First-principles data

* TiPt2S6 in C2/m: DFT-LDA calculated smallest direct gap 0.458 eV
* KVOBr3Cl in P1, +1.5% equibiaxial strain in (001), other strain components zero: DSH calculated smallest direct gap 3.691 eV
* potassium metagallate in P-3m1: HSE calculated smallest direct gap 5.283 eV
* Rb2Ca2SbBi in P4mm, +3% [100] uniaxial strain, lateral dimensions fixed: HISS+SOC calculated smallest direct gap 1.492 eV
* Bi4O7 in P-1, +2% equibiaxial strain in (001), other strain components zero: BEEF-vdW calculated smallest direct gap 1.476 eV; vs experimental value: unstrained Bi4O7 (P-1): band gap 1.82 eV (powder, UV-vis diffuse reflectance)
* Na2PdO2 in Cmc21: HSE calculated smallest direct gap 3.880 eV, hole mass (harmonic mean over directions) 2.432 m_e
* KLiZnTe2 in P3m1: HSE calculated smallest direct gap 1.688 eV
* LuGaO3 in Imma: DD-PBE0 calculated smallest direct gap 5.726 eV
* Ga5P2As2Sb in R3m, under 3 GPa pressure: HSE calculated smallest direct gap 0.673 eV
* RbNaMg2Sb2 in P4mm, on the lattice of RbNaMg2As2: B1WC calculated smallest direct gap 1.934 eV
* Al2BP2As in P3m1, -1% biaxial strain in the (10-10) plane: evGW0@r2SCAN calculated smallest direct gap 2.280 eV
* Bi2OSe2 in Cmc21: HSE calculated smallest direct gap 1.746 eV